BeCu2SiSe2S2 (space group Pm, No. 6) (2 + 2 superlattice) was studied in AM05 (remark: doubtful: it includes the strain energy of another functional's geometry), where its E_form equals -0.41 eV/atom.

Within rev-vdW-DF2, HfTiI5Br (space group Cm, No. 8) (1 + 1 superlattice) is found to have a DOS near E_F (about ±0.4 eV) of 0.498 states/eV per atom.

Within GGA-PBEsol, ZrTiTe2 (space group P-6m2, No. 187) (1 + 1 superlattice) is found to have a reflectivity at 589 nm of 46.77 %, an optical constant n at 589 nm of 3.521, an extinction coefficient at 589 nm of 2.453, an optical constant n at 193 nm of 1.754 and an extinction coefficient at 193 nm of 2.423.

Co2CuAl3 (space group Cmmm, No. 65) was studied in GGA-PBEsol, where its E_form equals -0.48 eV/atom.

Within SevenNet-0+D3(BJ) (machine-learned potential), AgGaSe2 (space group P-4m2) is found to have a Voigt–Reuss–Hill shear modulus of 10.10 GPa, a Hill Young's modulus E_H of 28.48 GPa, a stiffness matrix element C11 of 74.71 GPa, a stiffness matrix element C12 of 30.69 GPa, a stiffness matrix element C13 of 48.54 GPa and a stiffness matrix element C33 of 77.12 GPa.

Hg3ZnSeSTe2 (space group P3m1, No. 156) (1 + 1 superlattice) was studied in r²SCAN, where its E_form equals -0.28 eV/atom.

Cr4AsP (space group P4/nmm) (2 + 2 superlattice) was studied in r²SCAN (remark: not the ground state; doubtful), where its E_form equals -0.02 eV/atom.

Within TASK, IrSn4 (space group Ccce) is found to have a calculated VBM–CBM gap of 0.00 eV. Experimentally, IrSn4 (I41/acd) has a band gap of 0 eV (a metal, no gap).

AgAuAl2 (space group Pm, No. 6) (3 + 3 superlattice) was studied in r2SCAN-L, where its DOS near E_F (about ±0.4 eV) equals 0.226 states/eV per atom.

Within rSCAN, SrLiCuO2 (space group P-4m2, No. 115) (2 + 2 superlattice) (remark: doubtful: it includes the strain energy of another functional's geometry) is found to have an E_form of -1.89 eV/atom.

Sc3Ru2Co (space group Cmmm) was studied in PET-OMat-S (machine-learned potential), where its E_form equals -0.46 eV/atom.

Within HSE, wolframite-type gallium niobate is found to have a calculated VBM–CBM gap of 4.76 eV.

NbNi3 (space group P63/mmc) was studied in WC, where its calculated VBM–CBM gap equals 0.00 eV.

Within AM05, Ta4VW (space group Pmmm, No. 47) (1 + 1 superlattice) is found to have a calculated VBM–CBM gap of 0.00 eV.

Within PET-OMat-S (machine-learned potential), MnFeCo2Si2 (space group P2_1/c, No. 14) (2 + 2 superlattice) is found to have an atomic volume of 11.6 Å³/atom.

Within r²SCAN, RuNi (space group P4/nmm) is found to have a DOS near E_F (about ±0.4 eV) of 1.314 states/eV per atom.